## Au₅Ag (P4/mmm, #123), using the Au₅Cu cell parameters
MACE-MPA-0 (machine-learned potential) results
lowest optical phonon at the zone centre (negative if imaginary): 45.70 cm⁻¹

## Cd₄Zn₂S₃Se₃ (P3m1, #156)
MACE-MPA-0 (machine-learned potential) results
lowest optical phonon at the zone centre (negative if imaginary): 22.71 cm⁻¹

## InSiTe₃ (P3̄1m, #162), ε_biax = +1.6% in the (0001) plane
rVV10 results
lowest optical phonon at the zone centre (negative if imaginary): 25.03 cm⁻¹

## CaHgO2 (P63/mmc)
PBEsol results
lowest optical phonon at the zone centre (negative if imaginary): 24.99 cm⁻¹
mean electronic relative permittivity: 4.245
long-wavelength refractive index (mean over directions): 2.060
birefringence (extraordinary less ordinary index): 0.300

## MgTa₂O₆ (Amm2, #38)
PBEsol results
lowest optical phonon at the zone centre (negative if imaginary): 59.37 cm⁻¹
mean electronic relative permittivity: 2.914
long-wavelength refractive index (mean over directions): 1.707
experimental value: MgTa2O6 (P42/mnm): refractive index 2.18 (along c, direct focusing in a polarizing microscope)

## ordered SnS₀.₂Se₀.₆Te₀.₂ (R3m, #160), uniaxial strain ε = +1.5% along [0001]
r2SCAN results
lowest optical phonon at the zone centre (negative if imaginary): 30.55 cm⁻¹

## MgZn₅CdO₇ (Cm, #8)
MACE-MPA-0 (machine-learned potential) results
lowest optical phonon at the zone centre (negative if imaginary): 48.95 cm⁻¹

## SrGaSi (Pmmm, #47)
MACE-MPA-0 (machine-learned potential) results
lowest optical phonon at the zone centre (negative if imaginary): 32.62 cm⁻¹